Relaxed structures from a DFT study of In on La's site in La2O3 (P-3m1)

They can include metastable forms and reference structures, such as a clean host or a free molecule. Learned potentials proposed many of the starting structures, and made any amorphous part.

A periodic cell (InLa47O72, charge -2), relaxed in r2SCAN:
120
Lattice="-11.8058 -6.8161 0 0 -13.6322 0 -7.8705 0 12.2532" pbc="T T T"
O -11.82 -13.703 0.043
O -3.865 -13.61 0.042
O -7.923 -6.768 0.043
O -3.963 -6.806 0.017
O -5.876 -3.389 0.017
O -1.96 -3.44 0.018
In -11.804 -18.178 1.289
La -9.841 -14.839 1.548
La -5.87 -14.761 1.532
La -11.814 -11.392 1.536
La -7.869 -11.361 1.514
La -3.871 -11.328 1.547
La -1.975 -8.01 1.544
La -9.894 -7.915 1.547
La -5.924 -7.931 1.535
La -7.914 -4.508 1.543
La -3.934 -4.545 1.516
La -1.911 -1.115 1.541
O -9.826 -12.522 2.173
O -5.886 -12.476 2.172
O -7.895 -9.087 2.174
O -5.915 -5.662 2.181
O -1.976 -5.702 2.184
O -3.91 -2.269 2.178
O -11.807 -15.982 2.257
O -7.817 -15.87 2.254
O -1.898 -12.461 2.256
O -11.8 -9.15 2.255
O -3.989 -9.061 2.254
O -9.901 -5.64 2.256
O -13.787 -14.774 3.991
O -9.827 -14.776 3.997
O -5.859 -14.739 3.979
O -11.801 -11.414 3.982
O -7.869 -11.361 3.959
O -3.932 -11.35 3.996
O -13.759 -7.961 3.989
O -9.848 -7.957 3.996
O -5.949 -7.929 3.982
O -7.866 -4.529 3.99
O -3.934 -4.544 3.957
La -13.794 -19.331 4.644
La -11.81 -15.877 4.644
La -13.785 -12.506 4.635
La -9.827 -12.509 4.627
La -5.895 -12.481 4.627
La -7.886 -9.091 4.628
La -9.808 -5.689 4.643
La -5.904 -5.665 4.632
La -3.92 -2.277 4.625
O -11.804 -18.177 4.691
La -7.838 -15.888 4.67
La -11.806 -9.124 4.67
La -3.964 -9.071 4.67
O -7.845 -13.622 6.134
O -9.838 -10.251 6.132
O -13.785 -10.246 6.118
O -5.923 -10.21 6.132
O -15.73 -6.815 6.149
O -7.875 -6.811 6.15
O -3.948 -6.796 6.12
O -5.874 -3.406 6.119
O -13.95 -16.92 6.24
O -11.806 -13.641 6.15
O -11.819 -7.03 6.241
O -9.643 -3.314 6.241
La -11.803 -4.546 7.545
La -15.739 -11.358 7.649
La -13.753 -7.949 7.65
La -15.736 -18.137 7.654
La -13.779 -14.787 7.652
La -9.802 -14.792 7.657
La -11.795 -11.406 7.668
La -7.869 -11.36 7.66
La -9.875 -7.97 7.654
La -5.941 -7.936 7.667
La -7.882 -4.529 7.651
La -5.866 -1.107 7.667
O -15.78 -15.86 8.331
O -11.791 -15.938 8.264
O -13.785 -12.493 8.311
O -9.821 -12.505 8.321
O -5.901 -12.479 8.32
O -15.736 -9.101 8.311
O -11.824 -9.148 8.33
O -7.884 -9.096 8.32
O -13.75 -5.654 8.262
O -9.87 -5.675 8.263
O -5.892 -5.67 8.311
O -7.807 -2.26 8.332
O -15.736 -18.186 10.077
O -17.765 -14.751 10.093
O -13.707 -14.751 10.092
O -9.847 -14.766 10.079
O -15.739 -11.359 10.101
O -11.79 -11.418 10.094
O -7.87 -11.358 10.069
O -17.664 -7.91 10.093
O -13.821 -7.907 10.09
O -9.833 -7.944 10.076
O -7.885 -4.609 10.091
O -11.805 -4.545 10.085
La -11.78 -15.919 10.743
La -13.774 -5.655 10.74
La -9.86 -5.696 10.741
La -17.708 -19.292 10.798
La -15.733 -15.876 10.764
La -17.706 -12.503 10.764
La -13.766 -12.492 10.764
La -9.82 -12.506 10.8
La -15.746 -9.085 10.765
La -11.835 -9.096 10.765
La -7.888 -9.093 10.798
La -7.848 -2.291 10.765
O -17.348 -16.826 12.233
O -15.703 -13.62 12.243
O -17.716 -10.263 12.245
O -13.802 -10.199 12.246
O -10.202 -10.02 12.234
O -7.861 -0.419 12.236

A periodic cell (InLa47O72, charge -1, atomic moments summing to 0.7 μB), relaxed in r2SCAN:
120
Lattice="-11.8058 -6.8161 0 0 -13.6322 0 -7.8705 0 12.2532" pbc="T T T"
O -5.893 -17.027 0.003
O -11.805 -13.664 0.018
O -3.906 -13.617 0.018
O -7.898 -6.802 0.017
O -3.951 -6.816 0.003
O -1.959 -3.423 0.003
La -9.827 -14.809 1.51
La -5.883 -14.759 1.517
La -11.805 -11.383 1.516
La -7.87 -11.361 1.5
La -3.903 -11.332 1.51
La -1.98 -7.993 1.511
La -9.878 -7.942 1.51
La -5.921 -7.944 1.516
La -7.9 -4.512 1.509
La -3.934 -4.545 1.504
La -1.924 -1.127 1.51
In -11.805 -18.176 1.714
O -11.804 -15.989 2.142
O -1.892 -12.454 2.141
O -9.911 -5.639 2.14
O -7.838 -15.886 2.219
O -9.831 -12.516 2.163
O -5.889 -12.483 2.163
O -11.805 -9.126 2.219
O -7.889 -9.086 2.163
O -3.966 -9.071 2.219
O -5.915 -5.668 2.164
O -1.972 -5.697 2.165
O -3.916 -2.269 2.165
O -7.87 -11.361 3.943
O -3.935 -4.545 3.949
O -11.805 -18.176 4.005
O -13.76 -14.782 3.963
O -9.844 -14.784 3.961
O -5.882 -14.756 3.967
O -11.803 -11.384 3.967
O -3.918 -11.36 3.961
O -13.767 -7.936 3.962
O -9.847 -7.94 3.961
O -5.924 -7.942 3.967
O -7.888 -4.55 3.962
La -13.765 -19.305 4.624
La -11.802 -15.914 4.625
La -7.855 -15.902 4.634
La -13.777 -12.504 4.61
La -9.828 -12.506 4.608
La -5.899 -12.485 4.608
La -11.809 -9.103 4.635
La -7.883 -9.093 4.608
La -3.944 -9.078 4.634
La -9.849 -5.679 4.624
La -5.908 -5.673 4.609
La -3.925 -2.273 4.611
O -15.744 -20.438 6.14
O -13.769 -17.038 6.13
O -11.794 -13.635 6.139
O -7.87 -13.624 6.114
O -13.779 -10.223 6.105
O -9.829 -10.229 6.113
O -5.91 -10.23 6.113
O -11.81 -6.815 6.129
O -7.877 -6.826 6.139
O -3.93 -6.812 6.104
O -9.836 -3.413 6.129
O -5.902 -3.416 6.105
La -15.75 -18.186 7.647
La -13.767 -14.77 7.633
La -9.841 -14.757 7.648
La -15.741 -11.362 7.624
La -11.791 -11.377 7.642
La -9.826 -7.956 7.647
La -5.925 -7.957 7.642
La -13.774 -7.947 7.632
La -7.874 -4.55 7.632
La -11.806 -4.545 7.634
La -5.895 -1.118 7.641
La -7.869 -11.36 7.651
O -15.745 -15.9 8.269
O -11.803 -15.911 8.288
O -13.778 -12.493 8.277
O -9.822 -12.49 8.317
O -5.916 -12.487 8.316
O -15.741 -9.095 8.277
O -11.806 -9.095 8.269
O -7.872 -9.106 8.317
O -13.769 -5.676 8.288
O -9.844 -5.679 8.288
O -5.897 -5.679 8.277
O -7.865 -2.272 8.269
O -15.744 -18.204 10.069
O -17.739 -14.756 10.065
O -9.86 -14.752 10.069
O -13.738 -14.75 10.07
O -15.74 -11.361 10.072
O -11.801 -11.393 10.065
O -7.87 -11.361 10.108
O -17.683 -7.933 10.064
O -13.807 -7.932 10.069
O -9.813 -7.941 10.069
O -7.87 -4.585 10.069
O -11.806 -4.545 10.085
La -15.744 -15.904 10.733
La -11.795 -15.901 10.742
La -17.705 -12.505 10.736
La -13.767 -12.491 10.736
La -15.749 -9.087 10.737
La -11.805 -9.092 10.733
La -13.782 -5.674 10.742
La -9.839 -5.69 10.742
La -7.868 -2.27 10.733
La -17.727 -19.302 10.812
La -9.818 -12.487 10.814
La -7.872 -9.11 10.813
O -17.431 -16.879 12.172
O -15.725 -13.626 12.247
O -17.709 -10.243 12.247
O -13.787 -10.215 12.247
O -10.117 -10.065 12.174
O -7.867 -0.322 12.174

A periodic cell (InLa47O72, charge +1, atomic moments summing to 0.9 μB), relaxed in r2SCAN:
120
Lattice="-11.8058 -6.8161 0 0 -13.6322 0 -7.8705 0 12.2532" pbc="T T T"
O -7.876 -13.62 0.002
O -3.96 -13.629 0.023
O -9.852 -10.212 0.003
O -5.833 -10.243 0.041
O -7.897 -6.81 0.031
O -0.019 -6.812 0.026
O -1.949 -3.342 0.022
O -10.066 -17.17 0.113
O -1.41 -12.399 1.2
La -3.896 -11.301 1.41
La -9.862 -14.749 1.514
La -5.899 -14.744 1.498
La -11.807 -11.356 1.518
La -7.85 -11.363 1.511
La -9.83 -7.967 1.531
La -5.903 -7.952 1.506
La -1.984 -7.954 1.492
La -7.875 -4.55 1.513
La -3.944 -4.537 1.506
La -1.959 -1.171 1.46
In -11.535 -18.017 1.66
O -11.826 -15.977 2.133
O -7.897 -15.902 2.131
O -5.855 -12.457 2.144
O -9.91 -5.663 2.138
O -9.833 -12.488 2.173
O -11.815 -9.082 2.189
O -7.87 -9.092 2.172
O -3.954 -9.087 2.189
O -5.914 -5.673 2.164
O -1.979 -5.657 2.168
O -3.931 -2.261 2.16
O -3.76 -11.431 3.799
O -11.879 -18.201 3.877
O -9.867 -14.765 3.933
O -5.915 -14.75 3.938
O -13.782 -7.8 3.852
O -7.899 -4.547 3.936
O -13.765 -14.76 3.955
O -7.839 -11.368 3.956
O -11.812 -11.342 3.971
O -5.903 -7.953 3.958
O -9.831 -7.939 3.963
O -3.949 -4.522 3.954
La -11.82 -15.912 4.621
La -7.881 -15.892 4.599
La -13.788 -12.486 4.605
La -9.832 -12.48 4.615
La -5.834 -12.472 4.569
La -11.832 -9.06 4.608
La -7.866 -9.091 4.617
La -3.924 -9.106 4.593
La -9.873 -5.663 4.618
La -5.908 -5.679 4.609
La -3.923 -2.242 4.59
La -13.736 -19.288 4.823
O -9.902 -17.055 6.076
O -13.771 -17.041 6.112
O -11.814 -13.632 6.13
O -7.873 -13.646 6.131
O -3.933 -13.587 6.117
O -5.797 -10.262 6.071
O -9.831 -10.219 6.102
O -13.811 -10.116 6.066
O -11.822 -6.77 6.095
O -7.868 -6.8 6.134
O -3.937 -6.818 6.117
O -5.925 -3.399 6.114
La -13.782 -14.728 7.62
La -9.858 -14.733 7.642
La -7.89 -11.371 7.637
La -15.767 -11.334 7.628
La -11.791 -11.346 7.628
La -9.822 -7.939 7.612
La -7.869 -4.556 7.615
La -5.943 -1.114 7.63
La -15.775 -18.152 7.688
La -13.805 -7.95 7.672
La -5.903 -7.947 7.651
La -11.797 -4.508 7.683
O -11.817 -9.065 8.25
O -15.736 -15.879 8.323
O -11.822 -15.875 8.306
O -13.789 -12.452 8.263
O -9.847 -12.479 8.273
O -5.916 -12.481 8.322
O -15.784 -9.069 8.299
O -7.858 -9.1 8.268
O -13.787 -5.652 8.295
O -9.845 -5.652 8.276
O -5.899 -5.688 8.304
O -7.898 -2.285 8.278
O -9.827 -7.897 10.005
O -15.777 -18.138 10.146
O -17.725 -14.792 10.136
O -13.784 -14.729 10.076
O -9.851 -14.729 10.095
O -11.806 -11.361 10.07
O -7.911 -11.36 10.085
O -15.753 -11.335 10.091
O -17.752 -7.932 10.099
O -13.835 -7.921 10.089
O -7.874 -4.565 10.073
O -11.807 -4.519 10.107
La -15.708 -15.851 10.749
La -11.815 -15.866 10.744
La -13.775 -12.456 10.724
La -15.793 -9.062 10.745
La -11.803 -9.05 10.71
La -9.845 -5.686 10.735
La -7.9 -2.316 10.703
La -17.746 -19.28 10.775
La -17.708 -12.502 10.753
La -9.846 -12.459 10.819
La -7.935 -9.101 10.772
La -13.786 -5.658 10.76
O -10.056 -9.927 12.123
O -13.786 -17.01 12.247
O -11.817 -6.793 12.242
O -7.834 -0.18 12.155

A periodic cell (InLa47O72, charge +3, atomic moments summing to 0.9 μB), relaxed in r2SCAN with forces of up to 0.15 eV/Å left:
120
Lattice="-11.8058 -6.8161 0 0 -13.6322 0 -7.8705 0 12.2532" pbc="T T T"
O -3.837 -13.572 0.021
O -3.868 -6.864 0.047
O -7.948 -6.791 0.028
O -7.941 -13.68 0.091
O -10.155 -17.152 0.161
O -11.785 -13.889 0.225
O -1.597 -10.343 0.155
In -11.785 -18.457 1.124
La -5.909 -14.771 1.515
La -9.782 -14.724 1.487
La -11.789 -11.356 1.509
La -3.813 -11.389 1.522
La -7.83 -11.345 1.523
La -5.881 -7.957 1.515
La -9.816 -7.946 1.529
La -1.995 -7.908 1.474
La -7.975 -4.587 1.523
La -3.962 -4.526 1.499
La -1.963 -1.125 1.516
O -7.891 -15.934 2.139
O -5.842 -12.483 2.142
O -11.794 -9.077 2.137
O -3.887 -9.106 2.135
O -5.942 -5.671 2.131
O -1.978 -5.666 2.133
O -9.804 -12.479 2.166
O -1.736 -12.471 2.194
O -7.845 -9.079 2.185
O -10.05 -5.659 2.206
O -3.935 -2.254 2.156
O -11.795 -16.961 2.814
O -11.795 -17.831 3.873
O -13.639 -14.773 3.868
O -9.948 -14.774 3.889
O -3.886 -11.373 3.914
O -11.794 -11.333 3.916
O -13.777 -7.96 3.943
O -7.904 -4.571 3.912
O -3.95 -4.54 3.929
O -5.933 -14.771 3.953
O -7.83 -11.36 3.979
O -9.808 -7.958 3.964
O -5.85 -7.945 3.961
La -13.786 -19.35 4.62
La -7.913 -15.919 4.594
La -13.775 -12.458 4.587
La -9.824 -12.465 4.601
La -5.859 -12.5 4.595
La -11.796 -9.087 4.595
La -7.83 -9.079 4.621
La -3.868 -9.083 4.593
La -9.808 -5.716 4.635
La -5.91 -5.662 4.591
La -3.945 -2.275 4.602
La -11.802 -15.676 5.034
O -11.812 -6.578 5.974
O -15.657 -20.418 6.051
O -13.743 -17.026 6.077
O -9.855 -17.043 6.083
O -7.925 -13.705 6.122
O -15.635 -13.633 6.131
O -11.817 -13.534 6.115
O -13.772 -10.234 6.097
O -9.855 -10.22 6.122
O -5.813 -10.201 6.128
O -7.911 -6.763 6.085
O -5.938 -3.43 6.116
La -15.749 -18.145 7.634
La -15.715 -11.356 7.634
La -7.854 -11.361 7.589
La -11.779 -11.302 7.63
La -5.861 -7.975 7.645
La -13.825 -7.917 7.637
La -5.928 -1.179 7.613
La -13.793 -14.669 7.726
La -9.757 -14.742 7.71
La -9.794 -7.959 7.657
La -7.846 -4.587 7.653
La -11.808 -4.546 7.675
O -11.797 -15.86 8.235
O -5.874 -12.533 8.219
O -7.843 -9.074 8.238
O -15.692 -15.877 8.338
O -9.838 -12.484 8.279
O -15.743 -9.085 8.278
O -11.83 -8.995 8.256
O -9.843 -5.689 8.322
O -5.869 -5.705 8.3
O -13.794 -5.649 8.319
O -7.86 -2.337 8.334
O -13.729 -12.425 8.359
O -7.841 -11.376 9.967
O -15.781 -18.135 10.118
O -17.676 -14.8 10.125
O -9.795 -14.768 10.101
O -13.745 -14.702 10.144
O -15.723 -11.367 10.109
O -11.744 -11.269 10.12
O -17.729 -7.977 10.059
O -9.825 -7.981 10.122
O -13.809 -7.904 10.091
O -11.814 -4.535 10.115
O -7.85 -4.624 10.155
La -17.726 -19.351 10.678
La -17.645 -12.515 10.74
La -9.798 -12.485 10.71
La -11.872 -9.005 10.712
La -9.871 -5.684 10.743
La -15.666 -15.869 10.757
La -11.769 -15.887 10.76
La -13.7 -12.4 10.786
La -15.765 -9.088 10.753
La -7.846 -9.149 10.76
La -13.824 -5.627 10.765
La -7.851 -2.337 10.766
O -13.773 -17.012 12.212
O -7.847 -13.502 12.187
O -17.691 -10.208 12.248
O -13.755 -10.191 12.217
O -9.836 -3.396 12.226

A periodic cell (InLa23O36), relaxed in r2SCAN with forces of up to 0.18 eV/Å left:
60
Lattice="7.8705 0 -6.1266 -3.9353 6.8161 -6.1266 3.9353 6.8161 6.1266" pbc="T T T"
O 1.92 5.725 -8.316
O 5.928 5.719 -8.335
O 3.941 9.031 -8.217
La 3.936 4.561 -7.662
La 5.89 7.933 -7.578
La 1.954 7.968 -7.597
O 5.708 3.484 -6.286
O 1.978 3.437 -6.131
O 7.886 6.737 -6.077
O 3.949 6.77 -6.118
O -0.014 6.864 -6.059
O 1.99 10.238 -6.122
O 5.876 10.229 -6.126
O 7.853 0.389 -5.987
La 3.943 2.294 -4.611
La 5.928 5.597 -4.632
La -1.943 5.733 -4.602
La 1.974 5.681 -4.602
La -0.017 9.102 -4.596
La 3.945 9.091 -4.59
La 7.881 9.079 -4.614
La 5.871 12.556 -4.59
In 7.874 2.074 -4.395
O 7.896 4.189 -4.127
O 5.99 1.236 -3.957
O -0.013 4.559 -3.971
O 5.906 7.914 -3.996
O 1.97 7.977 -3.951
O 7.864 11.41 -4.045
O 3.944 4.557 -3.937
O -2.045 8.051 -3.945
O 3.919 11.38 -3.926
O -0.02 2.313 -2.209
O 3.961 2.254 -2.187
O 1.954 5.699 -2.177
O 6.017 5.654 -2.22
O 3.956 9.085 -2.152
O 7.851 9.092 -2.225
O 9.818 5.676 -2.133
O -0.006 9.07 -2.124
O 1.923 12.537 -2.071
La 1.94 1.234 -1.452
La 0.003 4.534 -1.472
La 3.947 4.545 -1.508
La 7.889 4.469 -1.495
La 1.988 7.941 -1.499
La 5.928 7.929 -1.54
La 9.853 8.021 -1.476
La -0.006 11.313 -1.497
La 3.917 11.366 -1.489
O 2.166 3.47 -0.132
O 3.971 6.77 -0.01
O 1.964 10.214 -0.013
O 7.873 6.853 0.07
La 1.955 5.617 1.533
La 3.932 9.098 1.508
La 5.888 5.714 1.56
O 1.97 7.918 2.149
O 3.937 4.539 2.231
O 5.895 7.977 2.186

A periodic cell (InLa23O36), relaxed in r2SCAN with forces of up to 0.15 eV/Å left:
60
Lattice="7.8705 0 -6.1266 -3.9353 6.8161 -6.1266 3.9353 6.8161 6.1266" pbc="T T T"
O 1.941 5.711 -8.275
O 5.943 5.688 -8.299
La 3.93 4.561 -7.616
La 5.92 7.894 -7.559
La 1.948 7.965 -7.556
O 3.954 9.076 -7.288
O 2.001 3.428 -6.167
O 6.147 3.28 -6.125
O 7.861 6.652 -6.059
O -0.095 6.893 -6.06
O 4.005 6.487 -6.031
O 6.167 10.42 -6.029
In 7.89 2.26 -4.837
La 3.948 9.077 -4.664
La 4.048 2.208 -4.574
La 2.037 5.625 -4.609
La 5.971 5.604 -4.579
La -1.952 5.769 -4.576
La -0.066 9.068 -4.578
La 7.902 9.143 -4.61
La 5.956 12.566 -4.582
O -0.001 4.556 -4.014
O 1.992 7.943 -3.997
O 5.911 7.947 -4
O 3.953 11.34 -4.003
O 4.007 4.464 -3.913
O 7.917 11.427 -3.913
O 6.185 1.292 -3.83
O 7.901 4.22 -3.832
O -2.223 8.087 -3.832
O 0.02 2.262 -2.309
O 3.959 2.231 -2.172
O 2.001 5.654 -2.171
O 9.826 5.679 -2.175
O 7.893 9.097 -2.174
O 1.965 12.483 -2.176
O 5.981 5.688 -2.144
O 0.005 9.017 -2.143
O 3.95 9.078 -2.148
La 1.946 1.144 -1.529
La 0.018 4.489 -1.529
La 3.994 4.538 -1.486
La 2.007 7.914 -1.511
La 5.931 7.973 -1.513
La 9.894 7.966 -1.529
La 0.006 11.317 -1.487
La 3.921 11.347 -1.514
La 7.93 4.553 -1.432
O 0.006 0.229 -0.009
O 1.777 3.263 -0.005
O 3.965 6.773 -0.032
O 1.949 10.228 -0.029
O 5.621 3.51 0.1
O 8.033 6.859 0.064
La 5.858 5.645 1.518
La 3.954 9.079 1.456
La 1.894 5.616 1.552
O 1.976 7.912 2.108
O 5.952 7.949 2.108
O 3.867 4.52 2.215

A periodic cell (InLa23O36, charge -2), relaxed in r2SCAN with forces of up to 0.17 eV/Å left:
60
Lattice="7.8705 0 -6.1266 -3.9353 6.8161 -6.1266 3.9353 6.8161 6.1266" pbc="T T T"
O 1.95 5.685 -8.313
O 5.928 5.688 -8.266
O 3.936 9.102 -8.227
La 1.969 7.95 -7.675
La 5.915 7.969 -7.673
La 3.929 4.535 -7.626
O 5.555 3.57 -6.188
O 0.001 6.785 -6.132
O 3.894 6.807 -6.117
O 5.944 10.213 -6.105
La 3.931 9.097 -4.676
La 3.942 2.285 -4.6
In 7.875 2.28 -4.644
La -1.978 5.692 -4.595
La 1.936 5.705 -4.615
La 5.873 5.657 -4.636
La -0.012 9.144 -4.635
La 7.874 9.064 -4.614
La 5.953 12.494 -4.633
O 5.888 7.949 -3.987
O 1.964 7.976 -3.983
O 3.955 11.361 -3.99
O 5.832 1.095 -3.949
O -0.005 4.537 -3.905
O 3.885 4.565 -3.928
O 7.865 4.653 -3.947
O -1.883 7.923 -3.943
O 7.89 11.318 -3.92
O 1.915 5.718 -2.178
O 5.907 5.709 -2.185
O 7.866 9.038 -2.18
O 0.015 9.091 -2.184
O 3.935 9.095 -2.227
O 2.025 12.538 -2.186
O 0.002 2.283 -2.143
O 3.922 2.262 -2.149
O 9.834 5.719 -2.14
La 7.866 4.563 -1.551
La 3.925 4.568 -1.502
La 1.968 7.973 -1.518
La 5.889 7.96 -1.518
La 0.025 11.38 -1.496
La 3.947 11.359 -1.526
La 1.953 1.149 -1.427
La 0.001 4.541 -1.423
La 9.847 7.985 -1.427
O 2.288 3.63 -0.06
O 0.049 13.263 -0.051
O 5.904 3.459 0.014
O 7.838 6.847 -0.007
O 0.035 6.855 -0.01
O 3.951 6.887 -0.007
O 2.014 10.191 -0.013
O 5.836 10.221 -0.014
La 1.971 5.689 1.533
La 5.939 5.711 1.511
La 3.938 9.097 1.526
O 3.972 4.599 2.203
O 1.985 7.971 2.22
O 5.893 7.975 2.215

A periodic cell (InLa23O36, charge -2), relaxed in r2SCAN with forces of up to 0.17 eV/Å left:
60
Lattice="7.8705 0 -6.1266 -3.9353 6.8161 -6.1266 3.9353 6.8161 6.1266" pbc="T T T"
O 1.945 5.671 -8.331
O 5.933 5.685 -8.28
O 3.934 9.089 -8.029
La 1.951 7.928 -7.677
La 5.931 7.954 -7.676
La 3.932 4.527 -7.636
O 5.557 3.545 -6.205
O 3.887 6.714 -6.093
O -0.015 6.779 -6.148
O 6.017 10.235 -6.093
In 7.872 2.272 -4.739
La 3.934 9.086 -4.723
La 3.949 2.262 -4.611
La 5.862 5.632 -4.65
La -1.967 5.697 -4.606
La 1.951 5.688 -4.637
La -0.021 9.146 -4.65
La 7.872 9.069 -4.638
La 5.965 12.484 -4.649
O 5.882 7.938 -4.029
O 1.966 7.976 -4.028
O 3.959 11.346 -4.032
O 5.867 1.1 -3.943
O -0.004 4.526 -3.927
O 3.887 4.531 -3.933
O 7.86 4.598 -3.941
O -1.92 7.938 -3.942
O 7.907 11.323 -3.929
O 3.935 9.084 -2.27
O 3.922 2.243 -2.159
O 0 2.272 -2.166
O 1.923 5.716 -2.207
O 5.906 5.704 -2.203
O 9.824 5.707 -2.153
O 7.86 9.031 -2.209
O 0.019 9.074 -2.204
O 2.025 12.516 -2.212
La 7.857 4.57 -1.55
La 3.943 11.339 -1.55
La 1.951 1.127 -1.459
La 0.013 4.535 -1.455
La 3.925 4.555 -1.514
La 1.977 7.963 -1.545
La 5.886 7.953 -1.545
La 9.84 7.973 -1.457
La 0.02 11.366 -1.51
O 2.259 3.636 -0.082
O 0.062 13.265 -0.078
O 5.836 3.499 0.033
O 0.038 6.822 -0.022
O 7.849 6.847 -0.023
O 3.948 6.884 -0.038
O 2.023 10.177 -0.039
O 5.834 10.2 -0.04
La 1.953 5.675 1.519
La 5.923 5.69 1.488
La 3.936 9.087 1.504
O 3.95 4.594 2.194
O 1.983 7.957 2.199
O 5.893 7.963 2.195

A periodic cell (InLa47O72, charge -2), relaxed in r2SCAN with forces of up to 0.11 eV/Å left:
120
Lattice="-11.8058 -6.8161 0 0 -13.6322 0 -7.8705 0 12.2532" pbc="T T T"
O -7.827 -13.625 0.002
O -9.851 -10.264 0.002
O -5.929 -10.19 0.001
O -3.974 -6.786 0.008
O -1.975 -3.457 0.008
O -5.853 -3.388 0.009
In -11.805 -18.175 1.518
La -9.809 -14.813 1.536
La -5.87 -14.754 1.537
La -11.81 -11.393 1.535
La -7.869 -11.361 1.514
La -3.909 -11.316 1.534
La -9.891 -7.954 1.537
La -1.99 -7.991 1.541
La -5.923 -7.935 1.539
La -7.891 -4.505 1.539
La -3.936 -4.545 1.516
La -1.92 -1.133 1.538
O -11.802 -15.818 2.213
O -9.827 -12.511 2.177
O -5.894 -12.479 2.179
O -2.039 -12.535 2.212
O -7.887 -9.089 2.18
O -9.765 -5.724 2.212
O -5.91 -5.665 2.192
O -1.978 -5.695 2.192
O -3.915 -2.274 2.191
O -7.81 -15.876 2.267
O -11.81 -9.154 2.265
O -3.986 -9.054 2.268
O -11.806 -18.176 4.037
O -13.79 -14.775 4.016
O -9.808 -14.776 4.011
O -5.865 -14.743 3.994
O -11.8 -11.407 3.995
O -7.867 -11.358 3.956
O -3.942 -11.332 4.011
O -13.759 -7.962 4.013
O -9.86 -7.973 4.01
O -5.944 -7.933 3.996
O -7.868 -4.526 4.015
O -3.935 -4.545 3.962
La -13.769 -19.304 4.602
La -11.798 -15.911 4.603
La -13.787 -12.502 4.637
La -9.816 -12.505 4.63
La -5.901 -12.479 4.633
La -7.888 -9.095 4.634
La -9.848 -5.682 4.601
La -5.9 -5.665 4.636
La -3.922 -2.282 4.636
La -7.836 -15.891 4.671
La -11.813 -9.123 4.669
La -3.961 -9.065 4.673
O -7.85 -13.602 6.145
O -9.82 -10.256 6.143
O -13.79 -10.249 6.122
O -5.939 -10.224 6.144
O -3.946 -6.787 6.122
O -5.874 -3.412 6.12
O -13.788 -17.023 6.176
O -11.788 -13.623 6.177
O -15.754 -6.807 6.179
O -11.816 -6.839 6.174
O -7.873 -6.832 6.177
O -9.812 -3.405 6.174
La -13.757 -14.78 7.638
La -13.771 -7.936 7.638
La -11.806 -4.544 7.63
La -7.885 -4.549 7.64
La -15.741 -18.179 7.657
La -9.841 -14.767 7.655
La -15.742 -11.358 7.651
La -11.787 -11.391 7.667
La -7.87 -11.36 7.68
La -5.938 -7.953 7.664
La -9.835 -7.949 7.654
La -5.884 -1.105 7.665
O -15.752 -15.889 8.274
O -11.797 -15.913 8.296
O -13.778 -12.495 8.3
O -9.821 -12.499 8.343
O -5.908 -12.481 8.345
O -15.739 -9.092 8.299
O -11.812 -9.104 8.275
O -7.882 -9.101 8.343
O -13.77 -5.671 8.3
O -9.847 -5.682 8.298
O -5.898 -5.678 8.299
O -7.852 -2.268 8.274
O -15.745 -18.194 10.081
O -17.747 -14.76 10.086
O -13.726 -14.751 10.066
O -9.849 -14.754 10.079
O -15.74 -11.361 10.097
O -11.791 -11.396 10.087
O -7.87 -11.36 10.118
O -17.683 -7.922 10.086
O -13.811 -7.923 10.066
O -9.819 -7.946 10.079
O -7.877 -4.592 10.066
O -11.806 -4.547 10.075
La -15.728 -15.891 10.746
La -11.791 -15.91 10.749
La -11.822 -9.084 10.747
La -7.863 -2.289 10.746
La -17.71 -19.296 10.829
La -17.719 -12.502 10.754
La -13.761 -12.501 10.756
La -9.823 -12.501 10.828
La -15.743 -9.078 10.754
La -7.882 -9.098 10.826
La -13.778 -5.67 10.756
La -9.844 -5.688 10.755
O -17.337 -16.831 12.228
O -11.79 -13.642 12.246
O -10.203 -10.007 12.227
O -15.742 -6.806 12.247
O -7.883 -6.823 12.244
O -7.874 -0.425 12.225

A periodic cell (InLa23O36, charge -2), relaxed in r2SCAN with forces of up to 0.17 eV/Å left:
60
Lattice="7.8705 0 -6.1266 -3.9353 6.8161 -6.1266 3.9353 6.8161 6.1266" pbc="T T T"
O 1.941 5.671 -8.306
O 5.939 5.687 -8.261
O 3.936 9.086 -7.863
La 3.935 4.525 -7.613
La 1.943 7.923 -7.644
La 5.941 7.946 -7.641
O 5.561 3.545 -6.178
O 3.892 6.668 -6.055
O -0.028 6.793 -6.124
O 6.053 10.261 -6.054
In 7.87 2.275 -4.767
La 3.936 9.086 -4.72
La 3.958 2.259 -4.586
La 5.864 5.629 -4.629
La -1.971 5.704 -4.583
La 1.96 5.683 -4.619
La -0.025 9.148 -4.624
La 7.875 9.078 -4.618
La 5.973 12.488 -4.623
O 5.881 7.942 -4.017
O 1.971 7.978 -4.018
O 3.959 11.341 -4.019
O 5.893 1.117 -3.907
O -0.006 4.53 -3.915
O 3.891 4.524 -3.906
O 7.86 4.562 -3.905
O -1.946 7.953 -3.905
O 7.913 11.327 -3.901
O 3.935 9.085 -2.256
O 0.002 2.272 -2.157
O 1.922 5.719 -2.194
O 5.909 5.71 -2.182
O 7.861 9.028 -2.191
O 0.022 9.069 -2.179
O 2.03 12.515 -2.193
O 3.921 2.239 -2.136
O 9.818 5.708 -2.131
La 3.923 4.556 -1.49
La 7.856 4.576 -1.516
La 1.983 7.963 -1.529
La 5.884 7.96 -1.527
La 3.943 11.336 -1.531
La 0.022 11.368 -1.484
La 1.951 1.125 -1.448
La 0.016 4.535 -1.445
La 9.842 7.974 -1.445
O 2.257 3.642 -0.053
O 0.036 6.801 0.003
O 3.948 6.884 -0.025
O 7.867 6.851 -0.001
O 2.026 10.176 -0.025
O 5.837 10.199 -0.024
O 0.058 13.264 -0.048
O 5.796 3.519 0.069
La 1.947 5.67 1.545
La 5.916 5.684 1.509
La 3.937 9.087 1.518
O 3.943 4.594 2.225
O 1.984 7.955 2.215
O 5.897 7.962 2.209
